Simulation summary

Task: estimate the LDA result for the (100) surface of TaWMo [I4mm] (9.5 Å film).
Answer: average DOS within approximately ±0.2 eV of the Fermi level 0.957 states/eV per atom

Q: What does MACE-MPA-0 (machine-learned potential) give for a (1 1 0)-oriented surface of bcc tantalum (21.1 Å film)?
A: The E_surf is 2.2 J/m2.
Experimentally, Ta (Im-3m) has a mean surface energy of 2.5 J/m² (solid at melting point).

Q: What does GGA-PBE give for a two-dimensional (2D) nanosheet of SnMgIBr5 (remark: doubtful)?
A: The electron affinity is 5.2 eV.

Task: estimate the PBE+SOC result for trigonal Nb2Hf4CN5 [P-3m1, No. 164].
Answer: average DOS within approximately ±0.4 eV of the Fermi level 0.245 states/eV per atom

Task: estimate the r²SCAN+D3(BJ) result for Sb substituting for Se (site 1 of 4) in NbWMo2Se8 [Pmm2] (1 in 16).
Answer: unit-cell edge length a 3.321 Å, lattice parameter b 13.15 Å, cell parameter along the c axis 5.779 Å, average distance from the impurity site to the 3 nearest atoms 2.831 Å and atomic volume change ΔΩ/Ω0 1.112 %

Q: What does r²SCAN give for the (100) surface of TaWGe2Si2 [C2/m] (12.3 Å film) (remark: doubtful: it includes the strain energy of another functional's geometry)?
A: The E_surf is 1.8 J/m2.

Task: estimate the LDA result for a (1 1 1)-oriented surface of cubic Sn3Y [Pm-3m, No. 221] (8.0 Å film) (remark: doubtful).
Answer: average DOS within approximately ±0.2 eV of the Fermi level 0.366 states/eV per atom

Task: estimate the PET-OMat-S (machine-learned potential) result for the point defect Ga_Si in monoclinic ScYSi2O7 [C2, No. 5] (1 in 6).
Answer: substitution energy E_sub 4.8 eV

Task: estimate the r²SCAN result for a neutral Si vacancy (next to 1 Ge and 3 Sn) in Sn3Si8Ge [P31m] (36-atom cell).
Answer: avg. 1NN radial relaxation around the defect (+ outward, − inward) -0.312 Å and max. displacement of host atoms 0.360 Å

Task: estimate the GGA-PBE result for Cd substituting for In in InGa2BP4 [P3m1] (1 in 4).
Answer: average DOS within approximately ±0.4 eV of the Fermi level 0.083 states/eV per atom

Task: estimate the GGA-PBEsol result for the (11-20) surface of NiAs-type AlAs [P63/mmc] (3.7 Å film) (remark: doubtful).
Answer: average DOS within approximately ±0.4 eV of the Fermi level 0.204 states/eV per atom

Task: estimate the GGA-PBEsol result for a (0 0 1)-oriented surface of rock-salt zinc oxide (10.7 Å film).
Answer: IP 5.2 eV
When ZnO (P63mc) is measured, the ionisation energy is 7.82 eV (photothreshold).

Q: What does LDA give for a (110) film of CoSi (about 10 Å thick)?
A: The calculated bandgap energy is 0.0 eV.

Q: What does PBE+D3(BJ) give for the point defect Bi_Br^{×} in monoclinic Sb2BiBrI2 [P21, No. 4] (36-atom cell)?
A: The calculated energy separation between the highest filled and lowest empty states is 0.000 eV.

Q: What does r²SCAN give for the point defect Cu_Sb^{×} in hexagonal CuSrSb [P63/mmc, No. 194] (24-atom cell) (remark: doubtful)?
A: The average DOS within approximately ±0.4 eV of the Fermi level is 0.201 states/eV per atom.

Q: What does GGA-PBEsol give for tetragonal SnTaBa2O6 [P4/mmm, No. 123] (remark: doubtful)?
A: The average DOS within approximately ±0.4 eV of the Fermi level is 0.130 states/eV per atom.

Q: What does r²SCAN give for monoclinic Ni4Pd3Pt2Fe3 [P2/m, No. 10] (remark: doubtful: it includes the strain energy of another functional's geometry)?
A: The formation enthalpy is -0.2 eV atom⁻¹.

Task: estimate the GGA-PBEsol result for the point defect V_Y^{×} in triclinic yttrium scandate (YScO3) [P-1, No. 2] (30-atom cell, from the pure elements) (remark: doubtful: it relaxed to a cell whose proportions differ from the given one's by over 8%).
Answer: E_form 12.2 eV

Q: What does GGA-PBE give for a (0 1 0)-oriented surface of monoclinic K5RbCl6 [C2/m, No. 12] (20.0 Å film)?
A: The electron affinity is 1.4 eV.

Task: estimate the PBE+D3 result for a sheet of beta-GaSe [P63/mmc] (3 layers).
Answer: IP 5.3 eV
Measurements on GaSe (P-6m2) find an ionisation energy of 5.4 eV (ultraviolet photoemission in ultrahigh vacuum).

Q: What does LDA give for a (0 0 1)-oriented surface of monoclinic tantalum pentoxide (Ta2O5) [C2/m, No. 12] (3.4 Å film)?
A: The electron affinity is 4.7 eV.
In the lab, Ta2O5 (phase not stated) shows an electron affinity of 3.3 eV.

Task: estimate the GGA-PBEsol result for a (11-20)-oriented surface of AlB2-type tantalum diboride [P6/mmm, No. 191] (7.7 Å film).
Answer: calculated bandgap energy 0.0 eV
As measured, bulk TaB2 (P6/mmm) has a band gap of 0 eV (metallic, no gap).

Task: estimate the LDA result for hexagonal TaHfN2 [P-6m2, No. 187].
Answer: average DOS within approximately ±0.2 eV of the Fermi level 0.318 states/eV per atom and average Fermi velocity 5.016 10⁵ m/s

Q: What does RPBE give for trigonal Cd2ZnSe2Te [P3m1, No. 156]?
A: The calculated widest band gap in the vicinity of the Fermi level is 0.745 eV and the calculated energy separation between the highest filled and lowest empty states is 0.745 eV.

Task: estimate the r²SCAN result for face-centered cubic platinum.
Answer: average DOS within approximately ±0.4 eV of the Fermi level 1.463 states/eV per atom, directionally averaged bare plasma frequency 8.816 eV and direction-averaged resistivity scaling figure of merit (ρ0λ) 3.608 10⁻¹⁶ Ω m²
In experiments on it, the plasma energy is 5.15 eV (Drude fit by eye to infrared optical constants).

Task: estimate the GGA-PBEsol result for the point defect Mo_Zr^{×} in Mo2Zr Laves phase (24-atom cell, Zr-rich).
Answer: E_form 1.9 eV

Task: estimate the RPBE result for a neutral Al vacancy in Mg2AlNbO6 [R3] (40-atom cell, from the pure elements) (remark: doubtful: it includes the strain energy of another functional's geometry).
Answer: E_form 10.9 eV

Task: estimate the LDA result for a two-dimensional (2D) nanosheet of PtSnS2Te2.
Answer: work function Φ 4.7 eV

Task: estimate the r²SCAN result for monoclinic Mo2HfWS5Se3 [Pm, No. 6].
Answer: calculated bandgap energy 0.0 eV

Task: estimate the GGA-PBE result for monoclinic W2NbSi6 [C2/m, No. 12].
Answer: closest atom–atom distance 2.641 Å

Task: estimate the r²SCAN result for a (0 0 1)-oriented surface of monoclinic Al5Ni [P2/m, No. 10] (12.9 Å film) (remark: doubtful: the cells may differ in a second way, such as a distortion that only some of them made, so their differences needn't come from the stated change).
Answer: average nearest-neighbor distance ⟨dNN⟩ 2.569 Å, distance between the top and bottom atomic planes of the slab 11.18 Å and closest atom–atom distance 2.510 Å

Task: estimate the GGA-PBE result for a (1 1 0)-oriented surface of cubic gallium nitride (9.5 Å film) (remark: doubtful: it includes the strain energy of another functional's geometry).
Answer: E_surf 1.8 J/m2